At the r2SCAN level, Ba3GaGe3 [Imm2] shows a net magnetic moment μ of 0.00 Bohr magnetons per atom. According to r²SCAN+rVV10, BaBi2W2Mo2O16 [#15] (treated as non-magnetic) has a density of 7.04 g cm⁻³ and an atomization energy per atom of 5.79 eV atom⁻¹. At the r2SCAN level, ZrTa2C3 [#71] shows a formation enthalpy of -0.82 eV atom⁻¹. At the r²SCAN+rVV10 level, YInTe3 [#36] shows a shear modulus of elasticity of 12 GPa and a modulus of elasticity in tension of 31 GPa. At the DD-r²SCANH level, SO2 [#41] shows a minimum direct energy gap less the fundamental gap with the dielectric-dependent hybrid DD-r²SCANH of 0.79 eV. According to r²SCAN+rVV10, HgPtTeO6 [#163] has a net magnetic moment μ of 0.00 Bohr magnetons per atom. According to r²SCAN+U, MnGa2F6 [#15] has a formation enthalpy of -2.68 eV atom⁻¹. At the r²SCAN+rVV10 level, (CH6N3)(C3H2O5N5)·H2O [#2] shows a B_0 of 26 GPa. According to r2SCAN, LuAl [#57] has a volume of 21.8 Å^3/atom. At the r2SCAN level, SrCo4As12 [#204] shows a largest local moment of 0.54 μB, a magnetization of 0.08 T, a magnitude of the spin polarisation P at the Fermi energy of 100 % and an energy gain of the FM state over the most stable alternative spin configuration of 24 meV per magnetic atom. At the r2SCAN level, YCuSi [P63/mmc] shows a net magnetic moment μ of 0.00 Bohr magnetons per atom. According to r2SCAN, LiBeH3 [C2] has a net magnetic moment μ of 0.00 Bohr magnetons per atom. According to r²SCAN+rVV10, YTe2 [#71] has a calculated electronic band gap of 0.00 eV. When Sr2IrO4 (I41/acd) is measured, the bulk modulus is 162 GPa (20 K, synchrotron powder XRD in a diamond anvil cell with helium). According to r2SCAN, Sr2IrO4 [#139] has a B_0 of 149 GPa. At the the RPA on formation and cohesion (on r²SCAN's orbitals) level, TlFe(BO3)2 [R-3] shows a cohesive energy in the random-phase approximation of 5.17 eV atom⁻¹ and an E_f (RPA) of -1.93 eV atom⁻¹. According to r²SCAN+rVV10, Sn2SeS [#11] has an IR intensity of the strongest mode of 457 km/mol per formula unit, a volume-normalized sum of all IR mode intensities of 21.92 km/mol per Å³, an IR intensity ratio I_max/ΣI of 20 % and a highest Γ-point phonon frequency without LO–TO splitting of 268 cm-1. Experimentally, SiO2 (amorphous) has a mean surface energy of 0.259 J/m² (296 K, surface in air, HF solution calorimetry). According to r2SCAN, the SiO2 (110) surface [#12] (remark: may be polar) has a surface energy σ of 1.29 J/m². According to r²SCAN+U, Ti3GeO8 [#21] has a formation enthalpy of -2.93 eV atom⁻¹. At the r2SCAN level, ZrFe6Ge4 [#166] shows a largest local moment of 2.72 μB, a magnetization of 0.00 T, a magnitude of the spin polarisation P at the Fermi energy of 0.00 % and an energy gain of the FM state over the most stable alternative spin configuration of -14 meV per magnetic atom. According to r²SCAN+rVV10, rock-salt LaSb has a shear modulus of elasticity of 34 GPa and a modulus of elasticity in tension of 84 GPa. According to r2SCAN, ScGeSe3 [#148] has an effective electron mass m_n* in the direction of lowest mass of 0.68 m_0, a m*_DOS,e of 4.10 m_0, an energy separation to the next conduction band at the CBM of 0.83 eV, a smallest vertical gap to the next band up among states near the conduction band edge of 0.73 eV, a splitting between the spin-up and spin-down conduction band minima of 0.00 eV and a smallest principal effective mass of holes of 1.88 m_0. At the r²SCAN+rVV10 level, CuAlSnSe4 [#82] shows a volume of 24.6 Å^3/atom. According to r²SCAN+U, Mg2VO4 [#141] has a formation enthalpy of -2.79 eV atom⁻¹. According to HSE06, Cs3OBr [#221] has a calculated smallest valence-to-conduction band separation at the same k-point of 1.46 eV.